Compound & Symmetry & Case & Theory & Result & measured \\
\hline
NO2 & P-1 & - & rev-vdW-DF2 & volume 12.9 Å³ per atom & NO2 (P21/c): volume 13.54 Å³/atom (228 K, diffraction) \\
AlLaO$_3$ & I4/mcm & - & DFT (r2SCAN) & energy of formation -3.62 eV per atom & La2Al2O6 (R-3c): formation enthalpy -3588 kJ/mol (298 K) \\
Al$_2$GeN$_4$Zn & Pmn2$_1$ & - & DFT (r2SCAN) & volume 10.9 Å³ per atom & - \\
BF$_3$ & P6$_3$/m & - & r2SCAN+rVV10 & net moment 0.00 μB per atom & - \\
NO$_2$Ta$_2$ & P2$_1$/m & NM calculation & DFT (r2SCAN) & density 10.89 g/cm³; cohesive energy 7.11 eV/atom; states at Fermi level 0.258 per eV per atom & - \\
AuF$_7$Ru & P2$_1$/c & - & HSE06+D3 & energy of formation -1.44 eV per atom & - \\
CuF$_2$MgO & P2/m & - & DFT (r2SCAN) & net moment 0.00 μB per atom & - \\
CaO$_4$S & P2$_1$3 & - & DFT (r2SCAN) & energy of formation -2.27 eV per atom & CaO4S (orthorhombic, Cmcm): formation enthalpy -1434.1 kJ/mol (298 K) \\
BiIS & P3m1 & - & hybrid DFT (HSE06) & computed least direct gap 2.62 eV; computed band gap with spin-orbit coupling 1.27 eV & BiIS (Pnma): smallest direct gap 1.63 eV (room-temperature photoluminescence peak), band gap 1.63 eV (band-edge photoluminescence peak at room temperature) \\
PdSi$_3$ & P31m & - & DFT (r2SCAN) & volume 17.6 Å³ per atom & - \\
La$_2$MgMn$_2$N$_2$P$_2$ & I4/mmm & - & DFT (r2SCAN) & energy of formation -1.16 eV per atom & - \\
O$_5$Sn$_3$V & P2$_1$/c & - & DFT (r2SCAN) & computed band gap 0.21 eV & - \\